Task: estimate the DFT (PBE) result for an isolated sheet of CoC₂N₂S₂ (space group C2/m) (2 layers).
Answer: work function φ 4.7 eV

Task: estimate the DFT (PBE) result for a carbon atom occupying a phosphorus lattice site (site 1 of 2) in a sheet of Ge₄P₂BrCl (25% C) (remark: doubtful).
Answer: work function φ 5.2 eV

Task: estimate the DFT (PBEsol) result for the (11-20) surface of TiV3Al2C2 (space group P3m1) (4.4 Å film).
Answer: work function φ 4.0 eV

Task: estimate the DFT (PBE) result for the (110) face of B19 MoIr (space group Pmma) (4.7 Å film).
Answer: work function φ 4.4 eV

Q: What does r2SCAN meta-GGA give for the (001) surface of NiAl5 (space group P2/m) (6.6 Å film)?
A: The work function φ is 4.1 eV.

Q: What does DFT (PBEsol) give for the (100) surface of Hf3Ge2 (space group P4/mbm) (3.6 Å film)?
A: The work function φ is 4.0 eV.

Q: What does r2SCAN+SOC give for the (11-20) face of Ta₂C (space group R-3m) (7.7 Å film)?
A: The work function φ is 3.8 eV.

Q: What does DFT (PBEsol) give for the (110) face of LiRuIn₂ (space group Fm-3m) (6.8 Å film)?
A: The work function φ is 4.3 eV.

Q: What does PBE+D3(BJ) give for an isolated sheet of TiPtSTe₃ (space group Pm) (1 layer) (remark: doubtful)?
A: The work function φ is 4.3 eV.

Q: What does DFT (PBE) give for the (110) surface of rock-salt ZrN (space group Fm-3m) (11.4 Å film)?
A: The work function φ is 2.8 eV.
As measured, ZrN (Fm-3m) has a work function of 3.9 eV.

Q: What does DFT (PBEsol) give for the (100) face of Pt₂GeSi (space group Pmn2₁) (3.6 Å film)?
A: The work function φ is 4.9 eV.

Q: What does revPBE give for a sheet of NbS2?
A: The work function φ is 5.9 eV.

Task: estimate the DFT (PBE) result for the (110) surface of HfTiSi4 (space group F222) (8.4 Å film).
Answer: work function φ 4.1 eV

Task: estimate the DFT (PBE) result for the (001) face of Zr₂Ag (space group I4/mmm) (12.1 Å film).
Answer: work function φ 3.7 eV

Q: What does r2SCAN meta-GGA give for a slab model of the (010) surface of Ni₄GeSi (about 10 Å thick (on the ordered crystal's own axes))?
A: The work function φ is 4.7 eV.

Task: estimate the r2SCAN meta-GGA result for the (010) surface of Y2Mn2AlSb (space group Amm2) (7.9 Å film).
Answer: work function φ 3.4 eV

Task: estimate the DFT (PBEsol) result for the (110) surface of PtAl (space group P4/mmm) (4.5 Å film).
Answer: work function φ 5.1 eV

Q: What does DFT (PBEsol) give for the (101) face of Zr₂Ni (space group I4/mcm) (4.0 Å film)?
A: The work function φ is 3.6 eV.

Task: estimate the r2SCAN meta-GGA result for the (001) face of alpha-Bi₂Pd (5.6 Å film).
Answer: work function φ 4.2 eV

Q: What does DFT-LDA give for the (110) face of ZrTiC₂ (space group P4/mmm) (9.1 Å film)?
A: The work function φ is 4.3 eV.

Q: What does r2SCAN meta-GGA give for the (110) face of Al₂MnCu (space group P4/mmm) (7.9 Å film)?
A: The work function φ is 4.7 eV.

Task: estimate the DFT (PBEsol) result for a slab model of the (100) surface of SrSnP (about 9 Å thick (on the ordered crystal's own axes)).
Answer: work function φ 3.4 eV

Task: estimate the DFT (PBE) result for the (110) surface of LaB6 (space group Pm-3m) (11.8 Å film).
Answer: work function φ 4.9 eV
In experiments on the (110) surface of LaB6 (Pm-3m), the work function is 2.65 eV (single crystal, (110) face, 300 K, field-emission retarding potential).

Task: estimate the DFT-LDA result for the (010) face of orthorhombic PtSi (7.2 Å film).
Answer: work function φ 5.0 eV
In experiments on PtSi (Pnma), the work function is 4.97 eV.